First-principles data

Compound	Symmetry	Case	Theory	Remark	Result	measured
CoBeB	Pmn21	-	DFT (PBEsol)	-	E_f -0.11 eV/atom	-
Ti5Nb2In2B10	P3m1	NM calculation	DFT (PBE)	-	calculated E_gap 0.00 eV	-
Nb2Co2AlSb	I-42d	-	DFT (PBE)	-	volumetric mass density 7.47 g/cm3; energy relative to competing phases -3 meV/atom; crystal binding energy relative to isolated atoms 5.43 eV/atom	-
CaUO3	Pnma	-	r2SCAN+rVV10	-	E_f -3.44 eV/atom	-
Ag2MnI4	I-42m	-	r2SCAN+U	-	largest atom-resolved magnetic moment 4.54 μ_B; μ0M 0.00 T; FM stabilisation energy against the most favourable competing order -1 meV per magnetic atom	-
Na2SiO3	Cmc21	-	r2SCAN meta-GGA	-	mean atomic volume 12.7 Å³/atom	volume 12.58 Å³/atom (diffraction)
KNa2BiF6	R3	-	r2SCAN+rVV10	-	mean atomic volume 15.4 Å³/atom	-
cobalt dioxide	I-42d	-	r2SCAN+U	-	volumetric mass density 2.64 g/cm3; energy relative to competing phases 382 meV/atom	-
Na2Mo3O10	Fmm2	-	r2SCAN meta-GGA	-	volumetric mass density 4.44 g/cm3; crystal binding energy relative to isolated atoms 5.25 eV/atom	-
Na2Au6Zn11	R-3m	-	r2SCAN meta-GGA	-	mean atomic volume 16.8 Å³/atom	-
POF2	P21	-	r2SCAN+D4	-	volumetric mass density 2.41 g/cm3; energy relative to competing phases 54 meV/atom	-
KGe2Cl5	I4/mcm	-	r2SCAN+rVV10	-	E_f -1.32 eV/atom	-
ZrCr2H2	I-4	NM calculation	DFT (PBE)	-	volumetric mass density 6.47 g/cm3; crystal binding energy relative to isolated atoms 3.90 eV/atom; D(EF) 1.00 per eV per atom	-
KTiF4	P4/mmm	-	HSE06+D3	-	calculated lowest direct bandgap 3.28 eV; volumetric mass density 2.73 g/cm3	-
BeAl2Te4	I-4	-	HSEsol	-	mean atomic volume 28.0 Å³/atom	-
GdC4	Immm	-	r2SCAN meta-GGA	the magnetic order is undecided	magnetic moment per atom 0.00 μB per atom	-
K3YV2O8	P-3m1	-	DFT (PBE)	-	E_f -2.60 eV/atom	-
zinc tin phosphide	P-4m2	-	r2SCAN+rVV10	-	E_f -0.26 eV/atom	ZnSnP2 (I-42d): formation enthalpy -86.6 kJ/mol
KCuF4	I4/mcm	-	r2SCAN meta-GGA	-	volumetric mass density 3.23 g/cm3; crystal binding energy relative to isolated atoms 3.53 eV/atom	-
RbOCN	Ima2	-	r2SCAN meta-GGA	-	magnetic moment per atom 0.00 μB per atom	-
Be2ReN3	P63/mmc	-	r2SCAN meta-GGA	-	volumetric mass density 8.26 g/cm3; energy relative to competing phases -178 meV/atom; crystal binding energy relative to isolated atoms 5.80 eV/atom	-
Ca3HfTe2Br6	R-3m	-	r2SCAN+rVV10	-	magnetic moment per atom 0.00 μB per atom	-
mercurous molybdate	P2/c	-	r2SCAN+rVV10	-	mean atomic volume 18.6 Å³/atom	-
Rb2LiScP2	Ibam	-	HSEsol	-	calculated E_gap 2.03 eV	-
PaUO5	Pmma	-	r2SCAN+rVV10	-	mean atomic volume 16.0 Å³/atom	-
Lu3GaO6	P21/c	-	HSE06 hybrid DFT	-	calculated E_gap 6.09 eV	-
Sr2CrRuO6	Fm-3m	transition: Curie	PBE force theorem, Monte Carlo	-	TC (magnetic force theorem) 642 K	-
Rb2Ac2SeS3	Pm	gap: G0W0, wavelength: 589, thickness: 500	r2SCAN+rVV10 with independent particles and G0W0's gap, where absorption reaches 1 per μm	-	optical absorption edge taken at α = 1 μm⁻¹ 4.45 eV	-
Li5Fe3Si2O10	P1	-	r2SCAN+U	-	E_f -2.27 eV/atom	-
Li2CoFe3O8	P-1	-	r2SCAN+U	-	mean atomic volume 9.9 Å³/atom	-
MgMn3Fe8O16	Pm	-	r2SCAN+U	-	magnetic moment per atom 0.54 μB per atom	-
BaSr(CO3)2	R3m	-	r2SCAN+rVV10	-	volumetric mass density 4.21 g/cm3; energy relative to competing phases 33 meV/atom; crystal binding energy relative to isolated atoms 6.14 eV/atom	-